Calculated properties

Task: estimate the AM05 result for Co4 Mg1 Zr1 (space group #216).
Answer: magnetic moment per atom 0.50 Bohr magnetons per atom

Task: estimate the DFT (r2SCAN) result for Co1 Sc1 Zn1 Zr1 (space group #99).
Answer: cell parameter a 3.248 Å, c-axis lattice parameter 6.573 Å, density 6.237 g/cc, mean NN distance 2.792 Å, minimum first-shell coordination distance d_min of Zn 2.865 Å and longest Zn–neighbour distance in the first coordination sphere 3.314 Å

Task: estimate the GW (G0W0@r2SCAN) result for Ge4 Si1 Sn1 (space group #44) (under 1.5 GPa pressure).
Answer: calculated min. direct gap 0.748 eV

Task: estimate the HSE06+D3(BJ) result for Se5 V2 (space group #11).
Answer: magnetic moment per atom 0.20 Bohr magnetons per atom

Task: estimate the optPBE-vdW result for Cs1 Cu1 Se1 (space group #63) (remark: without LO-TO splitting).
Answer: maximum zone-center phonon frequency (no LO-TO splitting) 310 cm^-1

Task: estimate the DFT (r2SCAN) result for Li2IrIn (space group F-43m).
Answer: room-temperature resistivity 7.8 uOhm cm

Task: estimate the hybrid DFT (HSE06) result for ordered BeZn2SeTe0.5S1.5 (space group #8).
Answer: volume per atom 20.4 Å3/atom

Task: estimate the PET-OMat-S (machine-learned potential) result for Rb3KSe2 (space group P-4m2).
Answer: volume per atom 43.3 Å3/atom

Q: What does hybrid DFT (HSE06) give for Ga6 Si5 (space group #167)?
A: The enthalpy of formation is 0.15 eV atom⁻¹.

Task: estimate the vdW-DF3-opt2 result for Ag2 Sr1 Te2 (space group #164).
Answer: enthalpy of formation -0.71 eV atom⁻¹

Task: estimate the DFT (r2SCAN) result for Br4 Ge1 K2 (space group #12) (-1% biaxial strain parallel to (001)) (remark: without LO-TO splitting).
Answer: maximum zone-center phonon frequency (no LO-TO splitting) 153 cm^-1

Q: What does DFT (PBEsol) give for Pt3InSb (space group P-6m2)?
A: The density of electronic states g(E) within roughly 0.2 eV on either side of the Fermi level is 0.498 states/eV per atom.

Task: estimate the DFT (r2SCAN) result for O6 Os2 Sr1 (space group #162) (+0.5% biaxial strain parallel to (0001)) (remark: without LO-TO splitting).
Answer: maximum zone-center phonon frequency (no LO-TO splitting) 673 cm^-1

Q: What does r2SCAN+D3(BJ) give for Bi2 O1 S2 (space group #72)?
A: The calculated band gap is 1.71 eV.
Measurements on Bi2 O1 S2 (tetragonal layered, CeOBiS2 type, P4/nmm) find a band gap of 0.99 eV (powder, diffuse reflectance).

Task: estimate the hybrid DFT (HSE06) result for TaF4 (tantalum(IV) fluoride) (space group #69).
Answer: calculated band gap 0.00 eV

Q: What does hybrid DFT (HSE06) give for C1 N4 Ti2 (space group #164)?
A: The calculated band gap is 1.89 eV.